Calculated properties

Li3In (100) in I4/mmm, 6.3 Å film; PBE; calculated band gap 0.00 eV
InCr3O4Cl4 in Pmm2; rVV10; average volume per atom 17.0 A^3/atom
B11 TiAg in P4/nmm, In substituting for Ag, 6.25% In; LAK; DOS near E_F (about ±0.4 eV) 0.473 states/eV per atom
Sb2Te3 in Pnma, 2D sheet, 1 layer; r2SCAN+D4; electron affinity χ 3.98 eV
TaNbC2 (11-20) in P-6m2, 7.4 Å film; PBE; work function φ 4.10 eV
LiCoO2 (110) in P4/mmm, 8.3 Å film; SevenNet-0 (machine-learned potential); surface energy σ 0.28 J/m^2
HfWO4 (010) in Cmmm, 13.9 Å film; r2SCAN; average distance from each atom to its closest neighbor 1.995 Å; slab thickness between the outermost nuclei 13.04 Å; closest atom–atom distance 1.878 Å
W2MoGeSi5 in Fmm2, (010) surface, 20.4 Å film; PET-MAD-S 1.6 (machine-learned potential); surface energy σ 2.31 J/m^2
SnZnSeTe in R3m, Bi substituting for Sn, 1 in 7; PBE; DOS near E_F (about ±0.4 eV) 0.258 states/eV per atom
Ba2Ni5Ge4 in C2/m; WC; DOS near E_F (about ±0.4 eV) 0.592 states/eV per atom
zinc-blende GaAs in F-43m; bond-order (force field); average volume per atom 22.7 A^3/atom [lab value: volume = 22.59 Å³/atom (diffraction)]
Mo3S5Se in Cm, Cl_{S} defect (site 3 of 5), 10% Cl; PBE+D3(BJ); a-axis length 12.30 Å; b 3.169 Å; lattice parameter c 9.523 Å; average distance from the dopant site to its 3 nearest neighbors 2.504 Å; ΔV_atom/V_atom 0.173 %
Ga3PAsSb (100) in Imm2, 6.0 Å film; PBE; E_vac − E_VBM 4.72 eV
α-ZnP2 (001), 18.4 Å film; PBE; calculated minimum direct band gap 1.743 eV [lab value: bulk ZnP2 (P41212): smallest direct gap = 2.46 eV (optical spectra)]
TlGeF3 in P21/m; HSE06@PBE; calculated minimum direct band gap 4.433 eV
PtPdNi2Si3Ge in Pm; PET-OMat-S (machine-learned potential); isotropic shear modulus μ (Hill approximation) 62.90 GPa; Young's modulus (Voigt–Reuss–Hill average) 165.8 GPa; maximum phonon frequency at Γ (simulation cell) 387.2 cm^-1; ΔH_mix relative to PtPdNi2Si4 (Pm) and PtPdNi2Ge4 (Pm) 0.197 meV per atom